Calculated properties

## zinc germanium dinitride in P3m1
PBE+D3 results
volume per atom: 11.9 Å³/atom
experiment: ZnGeN2 (Pna21): volume = 11.40 Å³/atom (diffraction)

## Pb2CGe in P-4m2
GGA-PBE results
lowest optical-branch frequency at the BZ center (negative for an imaginary mode): 39.13 1/cm

## GaAl3N4 in Pmc2_1, Pmc21 ordered phase, 42% dissimilar pairs
WC results
remark: doubtful: it includes the strain energy of another functional's geometry
formation energy: -1.23 eV atom⁻¹

## Al8AsPSb6 in Amm2, shear strain of +1.8% between the [001] and [100] directions
LDA results
remark: doubtful
direction-averaged hole mass mh (harmonic mean): 0.341 m_e

## GeSn2N4 in P2_1/m, shear strain of +3.6% between the [100] and [010] directions
GGA-PBEsol results
computed lowest direct bandgap: 0.558 eV

## alpha-germanium monotelluride
PET-MAD-S 1.6 (machine-learned potential) results
K0: 31 GPa
experiment: bulk modulus = 35 GPa (synchrotron powder XRD in a diamond anvil cell)

## SiO2 in P6222, +0.5% uniaxial strain along [1-100]
HSE06@PBE results
computed energy band gap: 7.52 eV
experiment: unstrained SiO2 (quartz, P3121): band gap = 9.0 eV (approximate)

## zinc-blende AlAs in F-43m, -1.5% biaxial strain in the (001) plane
r²SCAN results
volume per atom: 22.6 Å³/atom
experiment: unstrained AlAs (F-43m): volume = 22.67 Å³/atom (diffraction)